{"formula": "Ni7Al", "sg": "I4/mmm, No. 139", "xc": "DFT (r2SCAN)", "total magnetic moment per atom [μB per atom]": 0.47}
{"formula": "In2Al3As3P2", "sg": "Imm2, No. 44", "case": "P = 2 GPa", "xc": "CHGNet 0.3.0 (machine-learned potential)", "V/N [Å^3/atom]": 23.8}
{"formula": "Li2Be2PAs", "sg": "P4mm, No. 99", "xc": "PET-OMat-S (machine-learned potential)", "lowest zone-center optical phonon frequency (negative if imaginary) [cm-1]": 160.5, "average lattice thermal conductivity at 300 K [W m-1 K-1]": 6.393, "phonon thermal conductivity perpendicular to the c-axis at 300 K [W m-1 K-1]": 7.633, "κL along the c axis at 300 K [W m-1 K-1]": 3.913, "isotopically pure lattice thermal conductivity κ_pure at 300 K, averaged over x, y and z [W m-1 K-1]": 6.414}
{"formula": "YSc2Pt6Pd3", "sg": "C2/m", "xc": "DFT (PBEsol)", "DOS near EF (about ±0.4 eV) [states/eV per atom]": 0.685, "modulus of rigidity (Hill average) [GPa]": 83.14, "VRH Young's modulus [GPa]": 218.5, "maximum zone-centre vibrational frequency of the computational cell [cm-1]": 233.8, "ΔH_mix relative to YPt2Pd (P4/mmm) and ScPt2Pd (P4/mmm) [meV atom⁻¹]": 9.880, "Poisson's ratio (Voigt–Reuss–Hill average)": 0.314}
{"formula": "Ba3Pt2AuAs3", "sg": "R32, No. 155", "xc": "DFT (LDA)", "DOS near EF (about ±0.4 eV) [states/eV per atom]": 0.469}
{"formula": "Au2CuSn", "sg": "R3m, No. 160", "case": "-1.5% (10-10) biaxial strain", "xc": "hybrid DFT (HSE06)", "DOS near EF (about ±0.2 eV) [states/eV per atom]": 0.265, "Fermi-surface average of vF [10⁵ m/s]": 11.80, "mean biaxial stress (tension positive) [GPa]": -1.329}
{"formula": "GaSb (gallium antimonide)", "xc": "vdW-DF-C09", "remark": "without LO-TO splitting", "maximum zone-center phonon frequency (no LO-TO splitting) [cm-1]": 226, "measured": "highest zone-centre phonon = 225.6 cm⁻¹ (zinc blende, Raman scattering)"}
{"formula": "RbLi2BiBr3Cl3", "sg": "P1", "xc": "hybrid DFT (HSE06)", "calculated band gap [eV]": 4.50}
{"formula": "HfRuTiSi2", "sg": "I-4m2, No. 119", "xc": "MACE-MPA-0 (machine-learned potential)", "remark": "without LO-TO splitting", "maximum zone-center phonon frequency (no LO-TO splitting) [cm-1]": 467}
{"formula": "Sc2CoIn", "sg": "P4/mmm, No. 123", "case": "-0.5% (100) biaxial strain", "xc": "DFT (PBEsol)", "lowest zone-center optical phonon frequency (negative if imaginary) [cm-1]": 104.5}
{"formula": "α-Zr2N2S", "xc": "MACE-MPA-0+D3(BJ) (machine-learned potential)", "V/N [Å^3/atom]": 14.5, "measured": "volume = 14.43 Å³/atom (diffraction)"}
{"formula": "CaHgI2", "sg": "R-3m, No. 166", "xc": "DFT (r2SCAN)", "lowest zone-center optical phonon frequency (negative if imaginary) [cm-1]": 16.77, "direction-averaged optical dielectric constant": 3.592, "polarization-averaged long-wavelength refractive index": 1.895, "linear birefringence (e-ray index minus o-ray index)": -0.001}
{"formula": "Al3GaC2O2", "sg": "Fmm2, No. 42", "xc": "hybrid DFT (HSE06)", "average distance from Ga to its 4 nearest neighbors [Å]": 2.040}
{"formula": "SrHg2As2", "sg": "R-3m, No. 166", "xc": "PBEsol+D3(BJ)", "remark": "doubtful: it includes the strain energy of another functional's geometry", "ΔHf [eV atom⁻¹]": -0.32}
{"formula": "Sn5Ge4Si", "sg": "Imm2", "xc": "DFT (LDA)", "remark": "doubtful: it includes the strain energy of another functional's geometry", "ΔHf [eV atom⁻¹]": 0.07}
{"formula": "Al3SbS4Se2", "sg": "Cm, No. 8", "xc": "hybrid DFT (HSE06)", "ΔHf [eV atom⁻¹]": -0.86}
{"formula": "hexagonal gadolinia", "sg": "P-3m1, No. 164", "xc": "HISS", "V/N [Å^3/atom]": 14.1, "measured": "Gd2O3 (Ia-3): volume = 15.70 Å³/atom (diffraction)"}
{"formula": "CH3Cl", "sg": "Cmc21, No. 36", "xc": "optB88-vdW", "V/N [Å^3/atom]": 11.4}
{"formula": "ZnAt2", "sg": "I-42d, No. 122", "xc": "DFT (PBEsol)", "electron effective mass m* [m0]": 0.16}
{"formula": "ZrRhPtAu", "sg": "Pmmm", "xc": "MS-B86bl", "ΔHf [eV atom⁻¹]": -0.85}
{"formula": "fluorite-type lanthanum dihydride", "xc": "DFT (LDA)", "V/N [Å^3/atom]": 14.3, "measured": "volume = 15.00 Å³/atom (diffraction)"}
{"formula": "NbCrC2", "sg": "P4/mmm, No. 123", "xc": "SevenNet-0 (machine-learned potential)", "maximum zone-centre vibrational frequency of the computational cell [cm-1]": 526.9, "ΔH_mix relative to NbC (Fm-3m) and CrC (Fm-3m) [meV atom⁻¹]": 178.4}
{"formula": "Zr4Fe2Pd2Bi3Sb", "sg": "C2, No. 5", "xc": "r²SCAN+rVV10", "V/N [Å^3/atom]": 20.7}
{"formula": "HgZn4SeTe4", "sg": "Cm, No. 8", "xc": "vdW-DF3-opt2", "remark": "doubtful: the gap is so narrow that the bands may be inverted", "electron effective mass m* [m0]": 0.04}
{"formula": "Ba5SSe4", "sg": "Immm, No. 71", "xc": "DFT (PBEsol)", "remark": "without LO-TO splitting", "maximum zone-center phonon frequency (no LO-TO splitting) [cm-1]": 191}
{"formula": "Sc4AsN3", "sg": "Pm-3m, No. 221", "xc": "DFT (PBEsol)", "V/N [Å^3/atom]": 13.5}
{"formula": "TiAgCu2", "sg": "I4/mmm, No. 139", "case": "lattice fixed to that of TiRhCu2", "xc": "OFR2", "DOS near EF (about ±0.2 eV) [states/eV per atom]": 0.747, "Fermi-surface average of vF [10⁵ m/s]": 2.701}
{"formula": "CaZrCu2", "sg": "P4/mmm", "case": "on the lattice of CaZrIr2", "xc": "DFT (r2SCAN)", "DOS near EF (about ±0.2 eV) [states/eV per atom]": 0.848, "orientationally averaged unscreened plasma frequency [eV]": 4.450, "bare in-plane plasma frequency ωp,ab [eV]": 5.141, "mean ρ0 × λ over crystal directions [10⁻¹⁶ Ω m²]": 10.22, "ρ0λ within the basal plane [10⁻¹⁶ Ω m²]": 7.802}
{"formula": "Ga4NP2Sb", "sg": "P3m1, No. 156", "case": "+1% [1-100] uniaxial strain", "xc": "DFT (r2SCAN)", "lowest zone-center optical phonon frequency (negative if imaginary) [cm-1]": 47.32}
{"formula": "Co3Ag2Ni3", "sg": "P3m1, No. 156", "xc": "HSE12s", "remark": "doubtful: the cell isn't fully relaxed", "V/N [Å^3/atom]": 14.4}
{"formula": "AgAlSe2 (silver aluminium selenide)", "sg": "P-4m2, No. 115", "case": "-0.75% (001) biaxial strain", "xc": "PET-OMAD-S (machine-learned potential)", "V/N [Å^3/atom]": 23.9, "measured": "unstrained AgAlSe2 (I-42d): volume = 23.83 Å³/atom (diffraction)"}
{"formula": "SnGeO2", "sg": "P4/nmm, No. 129", "case": "+1% [100] uniaxial strain", "xc": "hybrid DFT (HSE06)", "calculated band gap [eV]": 1.25}